{"formula": "TaPd2", "sg": "C2/m", "xc": "HSE06", "volume per atom [Å^3/atom]": 15.5, "measured": "TaPd2 (Immm): volume = 15.36 Å³/atom (diffraction)"}
{"formula": "CrIr3", "sg": "R-3m", "xc": "vdW-DF-cx", "total magnetic moment per atom [μ_B/atom]": 0.28}